Calculated properties

MACE-MPA-0 (machine-learned potential) gives RuCo3Si4 (R3) a mean atomic volume of 11 Å³ per atom. PET-OMat-S (machine-learned potential) gives Mg₂KRbF₆ (P4/mmm, tetragonal) a mean atomic volume of 14 Å³ per atom. PBEsol predicts that Mg2CrB6 (P6/mmm) has a mean atomic volume of 9 Å³ per atom. r2SCAN predicts that ordered Sn₀.₅Ge₀.₂₅Si₀.₂₅ (Pmm2, orthorhombic) (+1.5% biaxial strain in the (100) plane) has a mean atomic volume of 28 Å³ per atom. PET-MAD-S 1.6+D3(BJ) (machine-learned potential) predicts that carbon dioxide (CO₂) (C2, monoclinic) has a mean atomic volume of 9 Å³ per atom. In the lab, CO2 (Pa-3) shows a volume of 14.82 Å³/atom (150 K, diffraction). LDA gives AlBN₂ (P6̄m2, hexagonal) a mean atomic volume of 12 Å³ per atom. BLYP predicts that CdCrTe₂ (R3m, rhombohedral) has a mean atomic volume of 36 Å³ per atom. PBEsol gives α-Si3N4 (P31c) (+1.6% uniaxial strain along [0001]) a mean atomic volume of 11 Å³ per atom. Experiment gives unstrained Si3N4 (P31c) a volume of 10.49 Å³/atom (diffraction). rigid-ion Morse (force field) gives ordered Mg₀.₂₅Zn₀.₇₅O (Amm2, orthorhombic) (-1.2% uniaxial strain along [010]) a mean atomic volume of 12 Å³ per atom. GFN1-xTB (tight binding) predicts that ordered In₀.₇₅Ga₀.₂₅N (P3m1, trigonal) has a mean atomic volume of 16 Å³ per atom. LDA predicts that ScHO₂ (Cmc2₁, orthorhombic) (at 4 GPa) has a mean atomic volume of 9 Å³ per atom. r2SCAN predicts that Au₂P₃ (C2/m, monoclinic) (+3% uniaxial strain along [001]) has a mean atomic volume of 19 Å³ per atom. Experiment gives unstrained Au2P3 (C2/m) a volume of 18.77 Å³/atom (diffraction). rVV10 gives TaSiCSn (P3m1, trigonal) a mean atomic volume of 17 Å³ per atom. rigid-ion Morse (force field) predicts that SnGeO4 (Cmmm) (+0.5% biaxial strain in the (001) plane) has a mean atomic volume of 11 Å³ per atom. PBEsol predicts that InBAl4N6 (P3m1) has a mean atomic volume of 11 Å³ per atom. MACE-MPA-0 (machine-learned potential) gives niobium phosphide (NbP) (I4₁md, tetragonal) (+1% biaxial strain in the (001) plane) a mean atomic volume of 16 Å³ per atom. LAK predicts that CdSiNSb (P3m1, trigonal) (at 1 GPa) has a mean atomic volume of 22 Å³ per atom. Stillinger-Weber (force field) predicts that Hg2SSe (P3m1) has a mean atomic volume of 27 Å³ per atom. SevenNet-0 (machine-learned potential) gives delta-molybdenum mononitride (P6₃mc, hexagonal) a mean atomic volume of 10 Å³ per atom. Measurements on MoN (P63mc) find a volume of 10.01 Å³/atom (diffraction). r2SCAN gives CdPbS₂ (I4/mcm, tetragonal) a mean atomic volume of 23 Å³ per atom. LDA gives AlIn₂AsSb₂ (P3m1, trigonal) (+2% biaxial strain in the (0001) plane) a mean atomic volume of 31 Å³ per atom. PET-OMAD-S+D3(BJ) (machine-learned potential) gives PtZrS₄ (P2/c, monoclinic) a mean atomic volume of 19 Å³ per atom. PBE+D3(BJ) gives SnTaSe₄ (P3̄m1, trigonal) (+1.5% biaxial strain in the (0001) plane) a mean atomic volume of 24 Å³ per atom. GFN1-xTB (tight binding) predicts that AlGa₅As₆ (Cm, monoclinic) (+1% biaxial strain in the (001) plane) has a mean atomic volume of 24 Å³ per atom.